Calculated properties

At the r2SCAN level, AuIrMn2 (P4/nmm) shows a largest local moment of 3.90 Bohr magnetons, a μ_0M of 0.00 T, a magnitude of the spin polarisation P at the Fermi energy of 0.00 % and an energy gain of the FM state over the most stable alternative spin configuration of -231 meV per magnetic atom.
At the r2SCAN level, Co5Fe3Sc4 (P-6m2) shows a largest local moment of 2.59 Bohr magnetons, a μ_0M of 0.84 T, a magnitude of the spin polarisation P at the Fermi energy of 49 % and an energy gain of the FM state over the most stable alternative spin configuration of 82 meV per magnetic atom.
At the r2SCAN level, VTiSb4 (P2/m) (remark: the magnetic order is undecided) shows a largest local moment of 2.41 Bohr magnetons, a μ_0M of 0.31 T, a magnitude of the spin polarisation P at the Fermi energy of 28 % and an energy gain of the FM state over the most stable alternative spin configuration of -3 meV per magnetic atom.
At the r2SCAN level, Pd4Ru5V7 (P4mm) shows a largest local moment of 1.12 Bohr magnetons, a μ_0M of 0.03 T, a magnitude of the spin polarisation P at the Fermi energy of 13 % and an energy gain of the FM state over the most stable alternative spin configuration of -11 meV per magnetic atom.
According to HSE06, GaCrO3 (R-3) has a largest local moment of 2.44 Bohr magnetons, a μ_0M of 0.00 T and an energy gain of the FM state over the most stable alternative spin configuration of -40 meV per magnetic atom.
At the r2SCAN level, TaPdO4 (Cmmm) shows a largest local moment of 0.52 Bohr magnetons, a μ_0M of 0.00 T and an energy gain of the FM state over the most stable alternative spin configuration of -64 meV per magnetic atom.
According to r²SCANh, Cu6Ge5O18C (P1) has a largest local moment of 0.72 Bohr magnetons, a μ_0M of 0.00 T and an energy gain of the FM state over the most stable alternative spin configuration of -22 meV per magnetic atom.
At the r2SCAN level, La5O11 (Cm) (remark: the magnetic order is undecided) shows a largest local moment of 0.35 Bohr magnetons, a μ_0M of 0.05 T and an energy gain of the FM state over the most stable alternative spin configuration of 0.0 meV per magnetic atom.
According to r²SCAN+U, W2NbO8 (P212121) (remark: the magnetic order is undecided) has a largest local moment of 0.35 Bohr magnetons, a μ_0M of 0.00 T and an energy gain of the FM state over the most stable alternative spin configuration of 0.0 meV per magnetic atom.
According to r2SCAN, FeVW6Se16 (Amm2) (remark: the magnetic order is undecided) has a largest local moment of 2.74 Bohr magnetons, a μ_0M of 0.02 T, a magnitude of the spin polarisation P at the Fermi energy of 100 % and an energy gain of the FM state over the most stable alternative spin configuration of 0.0 meV per magnetic atom.
At the r2SCAN level, MnTiAs (Pnma) shows a largest local moment of 2.83 Bohr magnetons, a μ_0M of 0.55 T, a magnitude of the spin polarisation P at the Fermi energy of 49 % and an energy gain of the FM state over the most stable alternative spin configuration of 59 meV per magnetic atom.
According to r2SCAN, MnZnN2 (P3m1) has a largest local moment of 2.62 Bohr magnetons, a μ_0M of 0.00 T and an energy gain of the FM state over the most stable alternative spin configuration of -7 meV per magnetic atom.
At the r²SCAN+rVV10 level, GdK3I6 (C2) (remark: the magnetic order is undecided) shows a largest local moment of 7.00 Bohr magnetons, a μ_0M of 0.18 T and an energy gain of the FM state over the most stable alternative spin configuration of 0.0 meV per magnetic atom.
At the r2SCAN level, Co7GeN (F-43m) shows a largest local moment of 2.16 Bohr magnetons, a μ_0M of 1.22 T, a magnitude of the spin polarisation P at the Fermi energy of 13 % and an energy gain of the FM state over the most stable alternative spin configuration of 28 meV per magnetic atom.
According to r²SCAN+rVV10, UTl2Cl5 (Pnma) (remark: the magnetic order is undecided) has a largest local moment of 2.69 Bohr magnetons, a μ_0M of 0.16 T and an energy gain of the FM state over the most stable alternative spin configuration of 0.0 meV per magnetic atom.
According to r2SCAN, Pb8Cr7OsO32 (P1) (remark: the magnetic order is undecided) has a largest local moment of 0.64 Bohr magnetons, a μ_0M of 0.03 T and an energy gain of the FM state over the most stable alternative spin configuration of 0.0 meV per magnetic atom.
At the r2SCAN level, V16Zn6GdKO48 (P1) (remark: the magnetic order is undecided) shows a largest local moment of 6.84 Bohr magnetons, a μ_0M of 0.09 T and an energy gain of the FM state over the most stable alternative spin configuration of 0.0 meV per magnetic atom.
According to r²SCAN+U, Li2MnHfO4 (P4122) has a largest local moment of 4.20 Bohr magnetons, a μ_0M of 0.00 T and an energy gain of the FM state over the most stable alternative spin configuration of -21 meV per magnetic atom.
According to r2SCAN, Bi2GaRh4Mn2 (Cmcm) (remark: the magnetic order is undecided) has a largest local moment of 3.89 Bohr magnetons, a μ_0M of 0.60 T, a magnitude of the spin polarisation P at the Fermi energy of 20 % and an energy gain of the FM state over the most stable alternative spin configuration of 2.3 meV per magnetic atom.
At the r²SCAN+U level, copper(II) nitrate (Cmc21) shows a largest local moment of 0.70 Bohr magnetons, a μ_0M of 0.00 T and an energy gain of the FM state over the most stable alternative spin configuration of -14 meV per magnetic atom.
At the r2SCAN level, Mn4Fe10Si4Bi5 (Cmmm) shows a largest local moment of 3.42 Bohr magnetons, a μ_0M of 1.20 T, a magnitude of the spin polarisation P at the Fermi energy of 30 % and an energy gain of the FM state over the most stable alternative spin configuration of 12 meV per magnetic atom.
According to r2SCAN, MnYB2 (Pnma) has a largest local moment of 2.96 Bohr magnetons, a μ_0M of 0.00 T, a magnitude of the spin polarisation P at the Fermi energy of 0.00 % and an energy gain of the FM state over the most stable alternative spin configuration of -17 meV per magnetic atom.
According to r²SCAN+U, Fe2O3 (Ia-3) has a largest local moment of 3.97 Bohr magnetons, a μ_0M of 0.00 T and an energy gain of the FM state over the most stable alternative spin configuration of -126 meV per magnetic atom. Experiment gives it an ordered moment of 3.65 μB (for Fe, 10 K, neutron powder diffraction). Experiment gives Fe2O3 (maghemite (γ)) a saturation magnetisation of 0.54 T (298 K).
According to r2SCAN, CoNiAs2 (Pmma) has a largest local moment of 0.75 Bohr magnetons, a μ_0M of 0.00 T, a magnitude of the spin polarisation P at the Fermi energy of 0.00 % and an energy gain of the FM state over the most stable alternative spin configuration of -9 meV per magnetic atom.
According to r²SCAN+rVV10, Nb2TiS6 (P3m1) has a largest local moment of 0.43 Bohr magnetons, a μ_0M of 0.00 T, a magnitude of the spin polarisation P at the Fermi energy of 0.00 % and an energy gain of the FM state over the most stable alternative spin configuration of -9 meV per magnetic atom.
At the r²SCAN+U level, CrMn2SbO6 (P21) shows a largest local moment of 4.07 Bohr magnetons, a μ_0M of 0.00 T and an energy gain of the FM state over the most stable alternative spin configuration of -47 meV per magnetic atom. As measured, CrMn2SbO6 (P21/c) has an ordered moment of 4.8 μB (for Mn, 2 K, neutron powder diffraction).
According to r²SCAN+U, NiRbO2 (C2/m) (remark: the magnetic order is undecided) has a largest local moment of 0.82 Bohr magnetons, a μ_0M of 0.15 T and an energy gain of the FM state over the most stable alternative spin configuration of 0.0 meV per magnetic atom.
According to r²SCAN+rVV10, RbY21Ni14Si14Cl14 (P-3) (remark: the magnetic order is undecided) has a largest local moment of 0.09 Bohr magnetons, a μ_0M of 0.01 T, a magnitude of the spin polarisation P at the Fermi energy of 14 % and an energy gain of the FM state over the most stable alternative spin configuration of 2 meV per magnetic atom.
According to r²SCAN+U, Cs2FeO4 (Pnma) (remark: the magnetic order is undecided) has a largest local moment of 1.43 Bohr magnetons, a μ_0M of 0.16 T and an energy gain of the FM state over the most stable alternative spin configuration of 0.0 meV per magnetic atom.
According to r2SCAN, Mo6NbS8 (P-1) (remark: the magnetic order is undecided) has a largest local moment of 0.49 Bohr magnetons, a μ_0M of 0.04 T, a magnitude of the spin polarisation P at the Fermi energy of 97 % and an energy gain of the FM state over the most stable alternative spin configuration of 0.0 meV per magnetic atom.
According to r²SCAN+rVV10, Hg24Mg7GdPTe31 (R3m) (remark: the magnetic order is undecided) has a largest local moment of 7.01 Bohr magnetons, a μ_0M of 0.04 T and an energy gain of the FM state over the most stable alternative spin configuration of 0.0 meV per magnetic atom.
At the r²SCAN+rVV10 level, GeNbVTe4 (P21) shows a largest local moment of 0.65 Bohr magnetons and a μ_0M of 0.00 T.